Simulation summary

DFT-r2SCAN run on cubic Sr4NaB3N6 in Im-3m finished: density = 3.791 g/cm³, mean distance to the nearest neighbour = 1.813 Å, lattice constant a = 7.543 Å, mean distance from the Sr site to its 6 nearest neighbours = 2.722 Å; vs lab value: density = 3.754 g/cm³ (cubic, calculated from X-ray cell), a = 7.568 Å (X-ray diffraction)
DFT-r2SCAN run on cubic NiFe4Cr in F-43m finished: density = 7.217 g/cm³, mean distance to the nearest neighbour = 2.517 Å, lattice constant a = 6.749 Å, mean distance from the Ni site to its 16 nearest neighbours = 2.830 Å
DFT-r2SCAN run on monoclinic InGaBAlAs4 in Pm finished: density = 4.986 g/cm³, mean distance to the nearest neighbour = 2.300 Å, lattice constant a = 6.830 Å, lattice constant b = 3.922 Å, lattice constant c = 6.909 Å, β of the conventional cell = 110.0 °
DFT-r2SCAN run on orthorhombic Nb2Ti2ZrHfN6 in Amm2 finished: density = 8.130 g/cm³, mean distance to the nearest neighbour = 2.136 Å, lattice constant a = 4.416 Å, lattice constant b = 4.416 Å, lattice constant c = 13.31 Å, mean distance from Zr to its 6 nearest neighbours = 2.210 Å
DFT-r2SCAN run on tetragonal Mo2Nb in P4/nmm finished: density = 9.624 g/cm³, mean distance to the nearest neighbour = 2.748 Å, lattice constant a = 3.188 Å, lattice constant c = 9.671 Å, mean distance from the Nb site to its 14 nearest neighbours = 2.985 Å
DFT-r2SCAN run on tetragonal Ir4GeSi in P4/mmm finished: density = 15.79 g/cm³, mean distance to the nearest neighbour = 2.441 Å, lattice constant a = 4.006 Å, lattice constant c = 5.695 Å, mean distance from the Ir site to its 9 nearest neighbours = 2.658 Å
DFT-HSE06 run on tetragonal Ga2MgSe4 in P-42m finished: density = 4.450 g/cm³, mean distance to the nearest neighbour = 2.453 Å, lattice constant a = 5.491 Å, lattice constant c = 5.936 Å, mean distance from the Mg site to its 4 nearest neighbours = 2.570 Å
DFT-r2SCAN run on tetragonal PtRh2Hf3 in P4/mmm finished: density = 14.74 g/cm³, mean distance to the nearest neighbour = 2.829 Å, lattice constant a = 3.265 Å, mean distance from the Hf site to its 8 nearest neighbours = 2.837 Å
DFT-r2SCAN run on monoclinic Hg2Mg2S2SeTe in Cm finished: density = 5.430 g/cm³, mean distance to the nearest neighbour = 2.544 Å, lattice constant a = 15.76 Å, lattice constant b = 4.309 Å, lattice constant c = 7.303 Å, β of the conventional cell = 117.3 °
r2SCAN+D3(BJ) run on rhombohedral GaTe in R-3m finished: density = 5.381 g/cm³, mean distance to the nearest neighbour = 2.541 Å, lattice constant a = 4.084 Å, lattice constant c = 25.29 Å, mean distance from the Te site to its 3 nearest neighbours = 2.666 Å; vs lab value: GaTe (monoclinic, C2/m): density = 5.44 g/cm³
DFT-r2SCAN run on orthorhombic AlZnAuTi in Pmmm finished: density = 8.983 g/cm³, mean distance to the nearest neighbour = 2.788 Å, lattice constant a = 3.878 Å, lattice constant b = 4.006 Å, lattice constant c = 4.012 Å, mean distance from the Al site to its 12 nearest neighbours = 2.804 Å
DFT-PBEsol run on hexagonal PbMnSc in P63/mmc finished: density = 8.885 g/cm³, mean distance to the nearest neighbour = 2.811 Å, lattice constant a = 4.668 Å, lattice constant c = 6.084 Å, mean distance from Sc to its 11 nearest neighbours = 3.085 Å, mean distance from Mn to its 11 nearest neighbours = 2.976 Å
DFT-r2SCAN run on orthorhombic BiSbO4 in Cmc21 finished: density = 8.190 g/cm³, mean distance to the nearest neighbour = 2.008 Å, lattice constant a = 3.953 Å, lattice constant b = 14.82 Å, lattice constant c = 5.466 Å, mean distance from the Sb site to its 6 nearest neighbours = 1.981 Å
DFT-r2SCAN run on Ga3B2P5 in R3m finished: density = 3.827 g/cm³, mean distance to the nearest neighbour = 2.137 Å, lattice constant a = 3.602 Å, lattice constant c = 44.68 Å, mean distance from the P site to its first shell of neighbours = 2.210 Å
DFT-HSE06 run on Mg4Pb2Se5S in C2/m finished: density = 5.691 g/cm³, mean distance to the nearest neighbour = 2.772 Å, lattice constant a = 21.11 Å, lattice constant b = 3.980 Å, lattice constant c = 6.895 Å, β of the conventional cell = 109.0 °
DFT-r2SCAN run on cubic CoW3 in Pm-3n finished: density = 17.20 g/cm³, mean distance to the nearest neighbour = 2.524 Å, lattice constant a = 4.903 Å, mean distance from W to its 14 nearest neighbours = 2.849 Å